DFT results

Task: estimate the DFT-PBEsol result for orthorhombic Pb3HfNb2O9 (space group Cmmm) (+2.4% biaxial strain in the (001) plane) (remark: doubtful).
Answer: energy relative to the unstrained cell 16.93 meV/atom

Q: What does DFT-PBEsol give for FePdAs2Se2 (space group P21) (at 2.5 GPa)?
A: The longest distance from Fe to its first shell of neighbours is 2.375 Å and the change in volume is -1.761 %.

Task: estimate the DFT-r2SCAN result for trigonal SnSi2CGe2 (space group P3m1) (at 5 GPa).
Answer: lattice constant a 3.720 Å, lattice constant c 18.60 Å, density 4.949 g/cm³, mean distance to the nearest neighbour 2.184 Å, shortest distance from C to its first shell of neighbours 1.882 Å and longest distance from C to its first shell of neighbours 1.885 Å

Q: What does DFT (LDA) give for wurtzite aluminium nitride?
A: The calculated band gap is 4.42 eV.
When it is measured, the band gap is 6.2 eV (2H, direct).

Q: What does GFN1-xTB (tight binding) give for Ag3CuCl2Br2 (space group R-3m) (at 1 GPa)?
A: The volume is 21.5 Å³/atom.

Task: estimate the WC result for tetragonal elemental iron (space group I4/mmm) (+2.4% biaxial strain in the (001) plane).
Answer: calculated band gap 0.00 eV
Experimentally, unstrained Fe (Im-3m) has a band gap of 0 eV (a metal, no gap).

Q: What does PBE+D3(BJ) give for Ga3AlSb4 (space group P3m1)?
A: The formation energy is -0.08 eV/atom.

Q: What does DFT (LDA) give for NiAs-type chromium(II) telluride (no spin)?
A: The density of states within about 0.4 eV of the Fermi level is 1.143 states/eV per atom.